Computed values

Task: estimate the MACE-MPA-0 (machine-learned potential) result for hexagonal BaAlSi [P$\bar{6}$m2, No. 187].
Answer: atomic volume 27.3 Å³/atom

Task: estimate the HSE06@PBE result for a 2D slab of orthorhombic ordered Sn$_{0.5}$Ge$_{0.5}$Se [Pmc2$_1$, No. 26] (layer count 1) (remark: doubtful).
Answer: EA 3.10 eV

Task: estimate the GGA-PBE result for alpha-Ga$_2$O$_3$(0001) [R$\bar{3}$c, No. 167] (thickness t = 4.5 Å).
Answer: γ$_{surf}$ 0.97 J m-2

Task: estimate the HSEsol result for the (11-20) surface of Al3NPAs [P3m1] (3.7 Å film).
Answer: EA 3.64 eV

Q: What does PBE+D3(BJ) give for an As-for-S substitution in orthorhombic SiS$_2$ [Ibam, No. 72] (sublattice concentration 1/24)?
A: The net spin magnetization integrated over the cell is 1 Bohr magnetons and the maximum local spin moment is 0.339 Bohr magnetons.

Task: estimate the GGA-PBE result for rock salt CaS(001) [Fm$\bar{3}$m, No. 225] (thickness t = 8.5 Å) (remark: doubtful: it includes the strain energy of another functional's geometry).
Answer: γ$_{surf}$ 0.41 J m-2

Task: estimate the GGA-PBEsol result for the (001) surface of Cu [Fm-3m] (7.1 Å film).
Answer: electronic density of states near the Fermi level (within about 0.2 eV) 0.320 states/eV per atom

Q: What does MACE-MPA-0 (machine-learned potential) give for trigonal ordered Ga$_{1.5}$Al$_{0.5}$ScP$_3$ [P31m, No. 157]?
A: The ΔH$_f$ is -0.59 eV atom⁻¹.

Task: estimate the GGA-PBEsol result for the (001) surface of Co [Fd-3m] (7.5 Å film).
Answer: mean NN distance 2.303 Å, geometric slab thickness excluding atomic radii 6.354 Å and minimum atomic pair distance r$_{min}$ 2.143 Å

Q: What does GGA-PBE give for cubic ZrSiO$_4$(110) [F$\bar{4}$3m, No. 216] (thickness t = 8.8 Å)?
A: The EA is 4.80 eV.

Task: estimate the PET-OMAD-S (machine-learned potential) result for MgBe2PN [C2/m].
Answer: maximum phonon frequency at Γ (simulation cell) 723.7 cm^-1 and mixing energy relative to MgBe$_2$N$_2$ and MgBe$_2$P$_2$ in the P$\bar{3}$m1 structure 241.1 meV atom⁻¹

Q: What does GGA-PBEsol give for a 2D slab of AlN?
A: The EA is 2.46 eV.

Task: estimate the PBE+D3 result for cubic perovskite CaRbF$_3$.
Answer: longitudinal wave speed c$_L$ in a polycrystal 5.307 km s⁻¹, transverse acoustic velocity v$_T$ in polycrystalline form 3.009 km s⁻¹ and Debye temperature Θ$_D$ from the average sound velocity 378.2 K
In experiments on it, the longitudinal speed of sound is 5.028 km/s (cubic perovskite, 298 K, isotropic Hill average of measured single-crystal elastic constants, ultrasonic pulse), the transverse speed of sound is 2.821 km/s (cubic perovskite, 298 K, isotropic Hill average of measured single-crystal elastic constants, ultrasonic pulse) and the Debye temperature is 358.7 K (perovskite, 298 K, from elastic constants, Hill average of measured single-crystal constants, ultrasonic pulse).

Q: What does GGA-PBEsol give for LaGaO3 [Imma]?
A: The a is 5.466 Å, the unit-cell edge length b is 7.734 Å and the lattice parameter c is 5.531 Å.

Task: estimate the LDA result for In2Te3 [Imm2].
Answer: ΔH$_f$ -0.25 eV atom⁻¹
In experiments on In2Te3 (β, F-43m), the formation enthalpy is -199 kJ/mol.

Task: estimate the PET-OMat-S (machine-learned potential) result for monoclinic ordered HfGe$_{0.5}$Si$_{1.5}$ [C2, No. 5].
Answer: ΔH$_f$ -0.45 eV atom⁻¹

Q: What does LDA give for a (100) film of VO2 (about 11 Å thick)?
A: The total magnetic moment per atom is 0.31 μ_B/atom.

Task: estimate the SevenNet-l3i5 (machine-learned potential) result for a neutral Al monovacancy (next to 8 Al and 4 Ta) in tetragonal Ta$_2$AgAl$_5$ [P4/mmm, No. 123] (32-atom cell, μ$_i$ = μ$_i$(pure element)).
Answer: energy of formation 2.03 eV

Task: estimate the PET-OMat-S (machine-learned potential) result for a neutral N monovacancy in trigonal TaNbN [P3m1, No. 156] (27-atom cell, μ$_i$ = μ$_i$(pure element)).
Answer: energy of formation 2.51 eV

Q: What does LDA give for a sheet of rhombohedral BiI3 [R-3] (1 layer)?
A: The energy of cleavage is 0.14 J m-2.

Task: estimate the LDA result for orthorhombic ordered Mg$_{0.5}$Cd$_{0.5}$ZrNi$_2$In [Amm2, No. 38].
Answer: electronic density of states near the Fermi level (within about 0.4 eV) 0.598 states/eV per atom

Task: estimate the GGA-PBE result for orthorhombic GeSc$_2$Se$_2$Te$_2$ [Imm2, No. 44].
Answer: ΔH$_f$ -0.98 eV atom⁻¹

Q: What does r²SCAN+D3(BJ)-ATM give for the (100) surface of Ti3MoSi2C6 [C2] (14.5 Å film)?
A: The γ$_{surf}$ is 1.71 J m-2.

Q: What does GGA-PBEsol give for monoclinic ZrS$_2$ [P2$_1$/c, No. 14]?
A: The theoretical band gap is 0.48 eV.
Measurements on ZrS2 (1T, P-3m1) find a band gap of 1.7 eV.

Task: estimate the r²SCAN result for monoclinic ordered SnSe$_{0.625}$S$_{0.375}$ [Cm, No. 8].
Answer: conduction-band effective mass 0.21 m_0

Q: What does GGA-PBE give for trigonal LaLuO$_3$(11$\bar{2}$0) [P3m1, No. 156] (thickness t = 7.5 Å)?
A: The EA is 1.38 eV.

Task: estimate the GGA-PBE result for the (11-20) surface of NaBiS2 [R-3m] (8.1 Å film).
Answer: ionization energy 4.87 eV

Task: estimate the LDA result for orthorhombic NbMoAs$_2$ [Imm2, No. 44].
Answer: ΔH$_f$ -0.53 eV atom⁻¹

Task: estimate the SevenNet-l3i5 (machine-learned potential) result for rhombohedral ordered GaAl$_{0.5}$In$_{0.5}$O$_3$ [R3, No. 146].
Answer: polycrystalline shear modulus in the Voigt-Reuss-Hill approximation 84.52 GPa, E$_{Hill}$ 220.3 GPa, maximum phonon frequency at Γ (simulation cell) 656.3 cm^-1 and mixing energy relative to GaAlO$_3$ and GaInO$_3$ in the R32 structure 7.968 meV atom⁻¹

Q: What does SevenNet-0 (machine-learned potential) give for orthorhombic BaCuF$_4$(010) [Cmc2$_1$, No. 36] (thickness t = 21.4 Å)?
A: The γ$_{surf}$ is 0.27 J m-2.

Q: What does GW (G₀W₀@PBEsol) give for orthorhombic ordered In$_{0.5}$Al$_{0.25}$Ga$_{0.25}$P$_{0.75}$As$_{0.25}$ [Amm2, No. 38]?
A: The theoretical band gap is 1.35 eV.

Q: What does r²SCAN give for an Al-for-Si substitution (site 4 of 4) in trigonal TiSiC$_2$ [P3m1, No. 156] (sublattice concentration 1/12)?
A: The a is 3.192 Å, the lattice parameter c is 21.38 Å, the ⟨d⟩ from the doped site to its 4 NNs is 2.029 Å and the ΔV$_{atom}$/V$_{atom}$ is 0.757 %.